Q: What does r²SCAN give for CdTlF₆ (R3̄, #148)?
A: The ρ is 5.350 g/cm^3 and the average nearest-neighbor distance is 2.130 Å.

Task: estimate the r²SCAN result for TiCoIrSn (I4̄m2, #119).
Answer: ρ 11.74 g/cm^3, average nearest-neighbor distance 2.712 Å, cell parameter a 4.043 Å, c-axis length 7.233 Å and mean bond length between the Co site and its 12 nearest neighbours 2.761 Å

Q: What does r²SCAN give for Ca₂MgNAs (P4/mmm, #123)?
A: The ρ is 3.353 g/cm^3, the average nearest-neighbor distance is 2.428 Å, the cell parameter a is 4.792 Å, the c-axis length is 4.171 Å and the mean bond length between the As site and its 12 nearest neighbours is 3.247 Å.

Task: estimate the GGA-PBEsol result for AcLu₃O₆ (Cm, #8).
Answer: ρ 10.09 g/cm^3, average nearest-neighbor distance 2.203 Å, cell parameter a 13.43 Å, b 3.507 Å, c-axis length 6.649 Å and lattice angle β of the conventional cell 117.0 °

Q: What does GGA-PBEsol give for Sb3AlP3As (Amm2)?
A: The ρ is 5.596 g/cm^3, the average nearest-neighbor distance is 2.657 Å, the cell parameter a is 3.899 Å, the b is 11.01 Å, the c-axis length is 7.745 Å and the average bond length from Sb to its 4 closest atoms is 2.754 Å.

Task: estimate the r²SCAN result for Tl₂WCl₆ (Fm3̄m, #225).
Answer: ρ 5.635 g/cm^3, average nearest-neighbor distance 2.611 Å, cell parameter a 9.828 Å and mean bond length between the W site and its 6 nearest neighbours 2.364 Å
Experimentally, Tl2WCl6 (Fm-3m) has a = 9.87 Å (diffraction).

Q: What does HSE give for InGaAs₂O₈ (Immm, #71)?
A: The ρ is 6.240 g/cm^3, the average nearest-neighbor distance is 1.852 Å, the cell parameter a is 5.872 Å, the b is 6.231 Å, the c-axis length is 6.727 Å and the average bond length from Ga to its 6 closest atoms is 2.003 Å.

Q: What does GGA-PBEsol give for Ca2Cu2In (Immm)?
A: The ρ is 4.946 g/cm^3, the average nearest-neighbor distance is 2.745 Å, the cell parameter a is 4.338 Å, the b is 5.664 Å, the c-axis length is 8.802 Å and the mean bond length between the Ca site and its 15 nearest neighbours is 3.341 Å.